{"compound": "La2Ni5H8", "space_group": "P321", "method": "PBEsol", "heat of formation [eV/atom]": -0.40}
{"compound": "Li2AuBi", "space_group": "F-43m", "method": "PBEsol", "volume per atom [Å³ per atom]": 18.8, "measured": "volume = 18.38 Å³/atom (diffraction)"}
{"compound": "CuHgI3", "space_group": "No. 20", "method": "r2SCAN+rVV10", "shear elastic modulus [GPa]": 8, "Young's modulus [GPa]": 22}
{"compound": "AuCrS2", "space_group": "No. 166", "method": "r2SCAN+rVV10", "theoretical smallest direct band-gap energy E_g,dir [eV]": 1.71}
{"compound": "Pt3Cu6Zn9P2", "space_group": "Amm2", "method": "r2SCAN", "heat of formation [eV/atom]": -0.24}
{"compound": "Ra2CdWO6", "space_group": "No. 225", "method": "PBEsol, harmonic", "minimum PBEsol ω_opt at Γ (< 0 if imaginary) [cm^-1]": 64, "highest Γ-point phonon frequency without LO-TO splitting (PBEsol) [cm^-1]": 807, "lowest cell-doubling zone-boundary phonon frequency from PBEsol (imaginary frequencies given as negative) [cm^-1]": 60, "PBEsol frequency of the most unstable phonon mode (negative, or 0 if no mode is unstable) [cm^-1]": 0, "highest phonon frequency calculated with PBEsol [cm^-1]": 807, "average phonon frequency (PBEsol) [cm^-1]": 272}
{"compound": "Rb2GeBr6", "space_group": "No. 225", "method": "HSE06+D3", "volume per atom [Å³ per atom]": 30.5}
{"compound": "K2CaZrSe4", "space_group": "C2/m", "method": "r2SCAN+rVV10", "magnetization M [μB per atom]": 0.00}